Compound; Space group; Theory; Result; experimental value
MoReIr2; Cmcm; r²SCAN; bulk modulus 367 GPa; -
TlRh; Pm-3m, #221; r²SCAN+rVV10; volume 17.5 Å³/atom; -
SnSrK2O4; I-4, #82; HSE; "computed least direct gap 4.17 eV; density 3.46 g/cm³; energy above competing phases 51 meV/atom"; -
Ba3GeO; Pnma; GGA-PBEsol; computed least direct gap 0.21 eV; optical gap = 0.58 eV (at an unstated temperature, by diffuse reflectance, on a polycrystal)